First-principles data

| Crystal | Space group | System | Functional | Remark | Result | experiment |
|---|---|---|---|---|---|---|
| WS2 | P63/mmc | sheet, 1 layer | rev-vdW-DF2 | doubtful: it includes the strain energy of another functional's geometry | formation energy -0.92 eV/atom | - |
| magnesium tin nitride | R3m, #160 | C-for-N substitution (next to 3 Mg and 1 Sn), 1/14 substitution | PBEsol | - | lattice constant a 3.411 Å; lattice constant c 16.93 Å; mean distance from the doped site to its 4 nearest neighbours 2.141 Å; change in volume per atom 1.063 % | - |
| B2 ruthenium monosilicide | - | (110) slab, 12.5 Å slab | WC | - | work function 5.00 eV | - |
| AlTaTiC | P-3m1, #164 | (11-20) slab, 6.2 Å slab | PBE | - | surface energy 2.59 J/m2 | - |
| Cu2CdSnO4 | P312 | neutral Cu vacancy, 24-atom cell | PBE+rVV10L+U | doubtful | density of states within about 0.4 eV of the Fermi level 0.251 states/eV per atom | - |
| Ge2SiC | R3m, #160 | (11-20) slab, 3.5 Å slab | LDA | - | theoretical band gap 0.66 eV | - |
| AlInCdO4 | R3m, #160 | - | PBEsol | - | lattice constant a 3.317 Å; lattice constant c 26.93 Å; density 6.178 g/cm³; mean distance to the nearest neighbour 1.995 Å; mean distance from Al to its 5 nearest neighbours 1.896 Å | - |
| Ga5N2P2As | R3m, #160 | (11-20) slab, 5.4 Å slab | LDA | - | electron affinity 4.71 eV | - |
| NiPdCo | I4mm, #107 | (110) slab, 5.5 Å slab | PBE | - | work function 4.55 eV | - |
| HgZnSSe | R3m | (11-20) surface, 16.3 Å film | PBEsol | - | mean distance to the nearest neighbour 2.377 Å; distance between the film's outermost nuclei 14.78 Å; shortest distance between two atoms 2.255 Å | - |
| thallium gallium sulfide | P3m1, #156 | two-dimensional structure, number of layers: 2 | PBE+D3(BJ) | - | theoretical band gap 0.42 eV | bulk TlGaS2 (monoclinic layered, C2/c): band gap 2.55 eV (10 K) |
| NiCoFe | Imm2, #44 | (010) slab, 8.7 Å slab | LDA | - | density of states within about 0.2 eV of the Fermi level 1.421 states/eV per atom; spin polarisation near the Fermi level -36.89 %; largest spin moment on one atom 2.611 μB | - |